Simulation summary

compound; symmetry; method; V/N [Å3/atom]; experiment
F1 H2 La1; P6/mmm; SevenNet-l3i5 (machine-learned potential); 17; -
MgMnMo2N4; P-3m1; GGA-PBEsol; 9; -
TiO2(B); C2/m; PET-OMat-S (machine-learned potential); 12; TiO2 (P42/mnm): volume = 10.41 Å³/atom (diffraction)
Hf2 O8 Sn1 Ti1; Immm; GGA-PBEsol; 12; -
TaNb; Cmme; GGA-PBE; 18; -
paraelectric LiTaO3; -; SevenNet-l3i5 (machine-learned potential); 11; LiTaO3 (R3c): volume = 10.56 Å³/atom (diffraction)
Pt2 S3 Se5 Sn2; Pm; rVV10; 24; -
Al5 Ga1 In6 S6 Se6; P31m; PET-OMat-S+D3(BJ) (machine-learned potential); 25; -